DFT results

| compound | symmetry | lab value | theory | result |
|---|---|---|---|---|
| Bi<sub>3</sub>AsSe<sub>3</sub> | P2<sub>1</sub>/m | - | r²SCAN with independent particles and HSE06's gap, at long wavelengths | zero-frequency birefringence at the independent-particle level 1.282; zero-frequency IPA refractive index n(0) 4.37 |
| barium zinc arsenide (Ba<sub>2</sub>ZnAs<sub>2</sub>) | Ibam | - | r²SCAN with independent particles and HSE06's gap, at long wavelengths | zero-frequency birefringence at the independent-particle level 0.210; zero-frequency IPA refractive index n(0) 3.01 |
| wolframite InTaO4 | P2/c | - | r²SCAN with independent particles and HSE06's gap, at long wavelengths | zero-frequency birefringence at the independent-particle level 0.062; zero-frequency IPA refractive index n(0) 2.06 |
| magnesium mercury selenide (MgHgSe<sub>2</sub>) | I-42d | - | an independent-particle absorption spectrum (r²SCAN, shifted to HSE06's gap) | zero-frequency birefringence at the independent-particle level 0.018; polarization anisotropy of the absorption onset 0.04 eV; zero-frequency IPA refractive index n(0) 2.51; ion-clamped dielectric constant within the independent-particle approximation (IPA) 6.31; calculated absorption onset relative to the band gap 0.05 eV |
| gadolinium scandium oxide (GdScO<sub>3</sub>) | Pnma | GdScO3 (Pnma): refractive index = 2.17 (film, ellipsometry at 400 nm) | r²SCAN with independent particles and HSE06's gap, at long wavelengths | zero-frequency birefringence at the independent-particle level 0.046; zero-frequency IPA refractive index n(0) 2.02 |
| silver neptunium selenide (AgNpSe<sub>2</sub>) | P2<sub>1</sub>/c | - | r²SCAN with independent particles and HSE06's gap, at long wavelengths | zero-frequency birefringence at the independent-particle level 0.099; zero-frequency IPA refractive index n(0) 2.95 |
| neodymium europium sulfide (Nd<sub>2</sub>EuS<sub>4</sub>) | I-42d | - | r²SCAN with independent particles and HSE06's gap, at long wavelengths | zero-frequency birefringence at the independent-particle level 0.041; zero-frequency IPA refractive index n(0) 2.72 |
| YAlCO | P63mc | - | r²SCAN with independent particles and HSE06's gap, at long wavelengths | zero-frequency birefringence at the independent-particle level 0.212; zero-frequency IPA refractive index n(0) 2.50 |
| NdCu3Ga4O12 | Im-3, no. 204 | - | r²SCAN+U with independent particles and r²SCAN+U's gap, at long wavelengths | zero-frequency birefringence at the independent-particle level 0.000; zero-frequency IPA refractive index n(0) 2.75 |
| mercury cadmium telluride (Hg<sub>2</sub>CdTe<sub>3</sub>) | Cc | - | r²SCAN with independent particles and HSE06's gap, at long wavelengths | zero-frequency birefringence at the independent-particle level 0.010; zero-frequency IPA refractive index n(0) 3.22 |
| tantalum vanadium oxide (TaVO<sub>4</sub>) | I4<sub>1</sub>md | - | r²SCAN+U with independent particles and r²SCAN+U's gap, at long wavelengths | zero-frequency birefringence at the independent-particle level 0.006; zero-frequency IPA refractive index n(0) 2.46 |
| copper magnesium tin telluride (Cu<sub>2</sub>MgSnTe<sub>4</sub>) | I-42m | - | r²SCAN+rVV10 with independent particles and HSE06's gap, at long wavelengths | zero-frequency birefringence at the independent-particle level 0.194; zero-frequency IPA refractive index n(0) 3.21 |
| ScAl(BO<sub>3</sub>)<sub>2</sub> | R-3 | - | r²SCAN with independent particles and HSE06's gap, at long wavelengths | zero-frequency birefringence at the independent-particle level 0.052; zero-frequency IPA refractive index n(0) 1.77 |
| gadolinium tungsten oxide (Gd<sub>2</sub>W<sub>2</sub>O<sub>9</sub>) | P2<sub>1</sub>/c | - | r²SCAN+U with independent particles and r²SCAN+U's gap, at long wavelengths | zero-frequency birefringence at the independent-particle level 0.115; zero-frequency IPA refractive index n(0) 2.28 |
| BiAsO<sub>4</sub> | P2<sub>1</sub>/c | refractive index = 2.2 (rooseveltite, at 589 nm) | r²SCAN with independent particles and HSE06's gap, at long wavelengths | zero-frequency birefringence at the independent-particle level 0.073; zero-frequency IPA refractive index n(0) 2.05 |
| gallium aluminum oxide (Ga<sub>4</sub>Al<sub>2</sub>O<sub>9</sub>) | P-3c1 | - | r²SCAN with independent particles and HSE06's gap, at long wavelengths | zero-frequency birefringence at the independent-particle level 0.024; zero-frequency IPA refractive index n(0) 1.85 |